First-principles data

With PBEsol, we obtain for GeSb2Te4 (space group I-4m2) (external pressure of 3 GPa) a mean atomic volume of 29 Å3/atom.
Calculations on As2In6P3Sb (space group P-4m2) with PET-OMAD-S (machine-learned potential) yield a C44 of 33.85 GPa.
With PET-OMat-S (machine-learned potential), we obtain for α-CW ((0001) in-plane biaxial strain of -1%) an E_strain of 5.583 meV atom⁻¹ and an average in-plane stress (σ_xx + σ_yy)/2 (tensile > 0) of -8.622 GPa.
Calculations on AlN3ScY (space group Imm2) ((001) in-plane biaxial strain of +1.2%) with PBEsol yield a hole conductivity effective mass (directional harmonic mean) of 0.408 m_e, an E_strain of 4.230 meV atom⁻¹ and an average in-plane stress (σ_xx + σ_yy)/2 (tensile > 0) of 5.027 GPa.
Calculations on Au (space group Fm-3m) (at 8 GPa) with PET-OMAD-S (machine-learned potential) yield a mean atomic volume of 16 Å3/atom. Measurements on Au (Fm-3m) at ambient pressure find a volume of 16.96 Å³/atom (diffraction).
Calculations on TiCrC (space group P3m1) with PBE yield a ΔE_f of -0.4 eV/atom.
Calculations on ZrTiO4 (space group I-4m2) (+1.5% uniaxial strain along [001]) with PBE (remark: without LO-TO splitting) yield an ω_max(Γ) of 640 1/cm. In experiments on unstrained ZrTiO4 (alloy, Pbcn), the highest zone-centre phonon is 799 cm⁻¹ (Raman spectroscopy).
Calculations on Fe7Mn (space group Cmmm) with PBE yield a mean atomic volume of 11 Å3/atom.
With PBEsol, we obtain for Co5Fe (space group P-3m1) an electronic DOS in a window of about ±0.2 eV centered on the Fermi energy of 1.106 states/eV per atom, a degree of spin polarisation around E_F of -66.58 % and a largest local magnetic moment (spin contribution) of 2.380 μB.
Calculations on LiFeN (space group P63mc) (-1.5% uniaxial strain along [0001]) with HSE06 yield a theoretical bandgap energy of 0.9 eV.
With PBE, we obtain for CN3V4 (space group P3m1) (external pressure of 1.5 GPa) a mean atomic volume of 11 Å3/atom.
Calculations on O2Ti (space group P4_2/nmc) with LDA yield a mean atomic volume of 9 Å3/atom. In the lab, O2Ti (P42/mnm) shows a volume of 10.39 Å³/atom (diffraction).
With HSE06@PBE, we obtain for CdMgSSe (space group P3m1) (external pressure of 4 GPa) a theoretical bandgap energy of 2.4 eV.
With PBE+D3(BJ), we obtain for S2Se (space group C2) ((010) in-plane biaxial strain of -2%) a mean atomic volume of 23 Å3/atom.
With MACE-MPA-0 (machine-learned potential), we obtain for Co3Cu (space group Cmmm) a K_0 of 197 GPa.
Calculations on Ag6CrCuF12 (space group R-3) with PBE+U yield a ΔE_f of -1.7 eV/atom.
Calculations on AgCuIn (space group I4mm) with PET-OMAD-S (machine-learned potential) yield a mean atomic volume of 16 Å3/atom.
Calculations on VNb2CN2 (space group C2) with PBEsol yield an electronic DOS in a window of about ±0.2 eV centered on the Fermi energy of 0.524 states/eV per atom and a ρ_0λ averaged over transport directions of 11.91 10⁻¹⁶ Ω m².
With PET-OMAD-S (machine-learned potential), we obtain for HfMo2N6Ti2Zr (space group Pm) ((001) in-plane biaxial strain of -1%) an E_strain of 2.363 meV atom⁻¹ and an average in-plane stress (σ_xx + σ_yy)/2 (tensile > 0) of -3.702 GPa.
Calculations on ordered Zr0.5Hf0.5O2 (space group P-4m2) (external pressure of 6 GPa) with PET-OMAD-S (machine-learned potential) (remark: without LO-TO splitting) yield an ω_max(Γ) of 668 1/cm.
With PBEsol, we obtain for TcN (space group Pm-3m) (at 6 GPa) a mean atomic volume of 10 Å3/atom.
With PBE, we obtain for ordered Ta0.5Nb0.5N (space group Pmm2) ((100) in-plane biaxial strain of +1.2%) a mean atomic volume of 11 Å3/atom.
Calculations on Na2Sb2TeSe3 (space group Pm) (-1% biaxial strain in the (001) plane) with PBEsol yield a mean atomic volume of 26 Å3/atom.
With LDA, we obtain for t-HfO2 (external pressure of 2 GPa) a mean atomic volume of 11 Å3/atom. When HfO2 (P21/c) at ambient pressure is measured, the volume is 11.53 Å³/atom (diffraction).
Calculations on Cd3STe2 (space group I-4m2) ((100) in-plane biaxial strain of +2%) with WC yield a theoretical E_g^dir of 0.209 eV.
With PBEsol0, we obtain for antiperovskite Ca3OPb a theoretical bandgap energy of 0.0 eV.
With SCAN, we obtain for CsCl-type CoFe a magnetic moment of 2.4 μ_B/atom. Experimentally, CoFe (Pm-3m) has a saturation moment per atom of 2.5 μB (ordered CsCl type, 298 K, atomically ordered, approximate value).
With PBEsol, we obtain for orthorhombic PtSi (space group Pnma) a unit-cell parameter a of 5.573 Å, a length of lattice vector b of 3.609 Å, a cell length c of 5.923 Å, a mass per unit volume of 12.44 g/cm³, a mean distance to the closest neighbouring atom of 2.422 Å and a shortest center-to-vertex distance in the Pt coordination polyhedron of 2.422 Å. Experimentally, PtSi (Pnma) has a = 5.595, b = 3.603, c = 5.932 Å (diffraction, on the paper's own axes) and a density of 12.4 g/cm³ (300 K).
With PET-OMat-S (machine-learned potential), we obtain for RbN2 (space group I4/mmm) (+1.5% biaxial strain in the (100) plane, other dimensions held) a lowest q = 0 optical phonon frequency ν_opt (minus sign if imaginary) of 132.9 1/cm.
Calculations on Ga2Al3 (space group Immm) with SevenNet-0 (machine-learned potential) (remark: doubtful: it relaxed to a cell whose proportions differ from the given one's by over 8%) yield a ΔE_f of 0.0 eV/atom.
Calculations on ordered ZrSi0.5Ge0.5 (space group Pmmm) with PBE yield a lowest q = 0 optical phonon frequency ν_opt (minus sign if imaginary) of 86.80 1/cm.
Calculations on CoFe2Ga (space group Fm-3m) with PBEsol yield an electronic DOS in a window of about ±0.2 eV centered on the Fermi energy of 1.157 states/eV per atom, a mean Fermi speed of 2.535 10⁵ m/s, a degree of spin polarisation around E_F of -56.60 % and a largest local magnetic moment (spin contribution) of 2.004 μB.